Computed values

PBEsol on HSE06 bands + spin-orbit coupling run on ordered Sc₀.₅In₀.₂₅Ga₀.₂₅N in P2/m, No. 10 finished: electron mobility at 300 K (mean over directions) = 139.9 cm²/(V s), hole mobility at 300 K (mean over directions) = 72.44 cm²/(V s)
GGA-PBEsol run on ordered Ga₀.₅Al₀.₅P₀.₅Sb₀.₅ in P4̄m2, No. 115, at 6 GPa (remark: without LO-TO splitting) finished: top optical phonon = 433 cm-1
rVV10 run on TiTaS3Se in P3m1 finished: energy of formation = -1.2 eV/atom
GGA-PBEsol run on ordered Ba₀.₂Ca₀.₈O in C2/m, No. 12 (remark: doubtful) finished: hole mass (harmonic mean over directions) = 1.009 m_e
B1WC run on SnPbCl4 in P-1 finished: theoretical band gap = 3.9 eV
HSE06 hybrid DFT run on langasite-type Ca₃Ga₃Si₂TaO₁₄ finished: volume = 12 Å³/atom; vs experimental value: volume = 12.34 Å³/atom (293 K, diffraction)
r2SCAN meta-GGA run on CuAlSTe in Cc, +1% biaxial strain in the (001) plane finished: lowest optical phonon at the zone centre (negative if imaginary) = 71.79 cm⁻¹, mean electronic relative permittivity = 7.471, long-wavelength refractive index (mean over directions) = 2.733
GGA-PBEsol run on CaSb2SnO6 in R3 finished: volume = 16 Å³/atom
r2SCAN meta-GGA run on BeZn4Se2Te3 in Cm finished: shortest distance from Te to its first shell of neighbours = 2.466 Å, longest distance from Te to its first shell of neighbours = 2.645 Å
HISS run on Ca₂Ag₃ in P3̄m1, No. 164 (remark: without LO-TO splitting) finished: top optical phonon = 184 cm-1
r2SCAN meta-GGA run on Ba₂YSbO₆ in Fm3̄m, No. 225, constrained to the Ba₂ScSbO₆ lattice finished: theoretical band gap = 5.4 eV
GGA-PBEsol run on Ru₃AgCu₂ in P4/mmm, No. 123 finished: lowest optical phonon at the zone centre (negative if imaginary) = 76.11 cm⁻¹